Simulation summary

DFT-PBEsol run on RuIr in P4/mmm finished: density of states within about 0.2 eV of the Fermi level = 0.892 states/eV per atom, mean Fermi velocity = 7.119 10⁵ m/s, shear modulus (Hill average) = 246.1 GPa, Young's modulus (Hill average) = 604.5 GPa, elastic constant C11 = 738.2 GPa, elastic constant C12 = 133.3 GPa
SevenNet-0 (machine-learned potential) run on LuAgOS in Cmme finished: shear modulus (Hill average) = 23.31 GPa, Young's modulus (Hill average) = 64.53 GPa, Poisson's ratio (Hill average) = 0.384, longitudinal speed of sound in a polycrystal = 3.935 km/s, transverse speed of sound in a polycrystal = 1.707 km/s, elastic Debye temperature = 222.5 K
mBEEF run on Y2AgC in R-3m finished: formation energy = -0.39 eV per atom
vdW-DF-C09 run on CuNiGe3O8 in Cm, (100) in-plane biaxial strain of -1.5% finished: largest spin moment on one atom = 1.540 μB
DFT-r2SCAN run on Zn2SiO4 in I-42m finished: lowest optical phonon at the zone centre (negative if imaginary) = 144.1 cm⁻¹, mean electronic relative permittivity = 3.033, long-wavelength refractive index (mean over directions) = 1.742, birefringence (extraordinary less ordinary index) = -0.011; vs experimental value: Zn2SiO4 (willemite, R-3): refractive index 1.691 (at 589 nm), size of the birefringence 0.03 (at 589 nm)
DFT-PBEsol run on Ti2Au3 in C2/m finished: formation energy = -0.38 eV per atom
GW (G₀W₀@PBEsol) run on δ-GaSe in P63mc, +2% uniaxial deformation along [11-20] finished: calculated smallest direct gap = 1.673 eV; vs experimental value: GaSe (P63mc): band gap 2.3 eV (film, 3 layers, 77 K, scanning tunnelling spectroscopy)
DFT-r2SCAN run on CaPdAl6 in P4/mmm, -2.4% biaxial strain in the (001) plane, other dimensions held finished: mean distance to the nearest neighbour = 2.602 Å, shortest distance from Pd to its first shell of neighbours = 2.525 Å, longest distance from Pd to its first shell of neighbours = 2.525 Å